Calculated properties

We ran r²SCAN on trigonal NaTl4 [No. 164] and found that its net magnetization is 0.00 Bohr magnetons per atom. When MgCdSn2P4 [P2221] is calculated with r²SCAN, the calculated minimum vertical gap between the valence and conduction bands is 1.26 eV. When orthorhombic CsSm2CuSe4 [No. 63] is calculated with HSE (remark: 4f levels left out), the calculated minimum vertical gap between the valence and conduction bands is 1.80 eV. Experimentally, Cu2ZnSnSe4 (I-4) has a formation enthalpy of -391.91 kJ/mol, or -0.50773 eV/atom (298 K, calorimetry from elements). Experimentally, Cu2ZnSnSe4 (I-42m) has a volume of 22.93 Å³/atom (diffraction). We ran the learned potential PET-MAD, at its own relaxed structure and not DFT's on orthorhombic CZTSe [No. 25] and found that its MLIP-relaxed volume is 23.24 Å3/atom, its MLIP formation energy (MLIP-relaxed structures) is -0.449 eV/atom and its ML-potential decomposition energy (negative if stable, all structures relaxed with the same potential) is 35 meV atom⁻¹.